Calculated properties

Task: estimate the DFT-r2SCAN result for La2BiAs in R-3m.
Answer: cell volume per atom 33.2 Å³/atom

Task: estimate the DFT-r2SCAN result for ScBaO$_{2}$F in P4/mmm.
Answer: cell volume per atom 14.4 Å³/atom

Measurements on TiSb2 (I4/mcm) find a volume of 21.42 Å³/atom (293 K, diffraction).
Q: What does r²SCAN+rVV10 give for titanium diantimonide in I4/mcm?
A: The cell volume per atom is 21.4 Å³/atom.

Q: What does DFT-PBE give for RuSnS in P2$_{1}$/c?
A: The cell volume per atom is 19.3 Å³/atom.

Q: What does r²SCAN+rVV10 give for SiPN$_{3}$ in Pna2$_{1}$?
A: The cell volume per atom is 11.2 Å³/atom.

Task: estimate the DFT-r2SCAN result for Mn$_{5}$K$_{2}$As$_{4}$ in P$\bar{4}$m2.
Answer: cell volume per atom 22.8 Å³/atom

Q: What does DFT-r2SCAN give for In$_{6}$Cd$_{2}$Rh$_{9}$Ba$_{2}$ in R$\bar{3}$m?
A: The cell volume per atom is 19.5 Å³/atom.

Experimentally, KBF4 (Pnma) has a volume of 13.90 Å³/atom (diffraction).
Task: estimate the PBE0 result for potassium fluoborate in R3m.
Answer: cell volume per atom 15.0 Å³/atom

Task: estimate the DFT-r2SCAN result for LuMn2P2 in #139.
Answer: cell volume per atom 14.1 Å³/atom

Task: estimate the DFT-PBE result for ordered Cs$_{0.5}$Li$_{0.5}$Cl in P4/nmm.
Answer: cell volume per atom 29.5 Å³/atom

As measured, AgFeO2 (R-3m) has a volume of 12.39 Å³/atom (diffraction).
Task: estimate the r²SCAN+U+rVV10 result for delafossite silver iron oxide in R$\bar{3}$m.
Answer: cell volume per atom 12.3 Å³/atom

When MnF3 (C2/c) is measured, the volume is 12.55 Å³/atom (diffraction).
Q: What does r²SCAN+U give for manganic fluoride in C2/c?
A: The cell volume per atom is 12.7 Å³/atom.

Task: estimate the DFT-r2SCAN result for RbAg4As2 in R-3m.
Answer: cell volume per atom 23.3 Å³/atom

Q: What does DFT-PBE give for NaB$_{2}$ in P6/mmm?
A: The cell volume per atom is 11.5 Å³/atom.

Task: estimate the r²SCAN+rVV10 result for Fe$_{2}$AgKTe$_{4}$ in P2.
Answer: cell volume per atom 32.8 Å³/atom

Experiment gives Rb2GeF6 (P63mc) a volume of 16.35 Å³/atom (diffraction).
Task: estimate the DFT-HSE06 result for cubic rubidium hexafluorogermanate.
Answer: cell volume per atom 18.1 Å³/atom

Task: estimate the r²SCAN+U result for V$_{2}$Mn$_{6}$O$_{11}$ in P$\bar{1}$.
Answer: cell volume per atom 14.4 Å³/atom

Task: estimate the DFT-r2SCAN result for FeTcHf$_{2}$ in Fm$\bar{3}$m.
Answer: cell volume per atom 16.2 Å³/atom

Experiment gives Hg2K (Imma) a volume of 30.55 Å³/atom (diffraction).
Q: What does DFT-r2SCAN give for Hg$_{2}$K in Imma?
A: The cell volume per atom is 31.7 Å³/atom.

Task: estimate the DFT-HSE06 result for SrGe$_{2}$O$_{5}$ in P$\bar{1}$.
Answer: cell volume per atom 12.0 Å³/atom

Task: estimate the DFT-r2SCAN result for Hf$_{2}$N$_{2}$Te in I4/mmm.
Answer: cell volume per atom 17.2 Å³/atom

Q: What does DFT-r2SCAN give for Mn3Pd3P2 in P-62m?
A: The cell volume per atom is 14.8 Å³/atom.

Task: estimate the DFT-r2SCAN result for silver(III) fluoride in P6$_{3}$22.
Answer: cell volume per atom 13.5 Å³/atom

Task: estimate the r²SCAN+rVV10 result for PdAg$_{2}$Cl$_{6}$ in P$\bar{3}$1m.
Answer: cell volume per atom 21.5 Å³/atom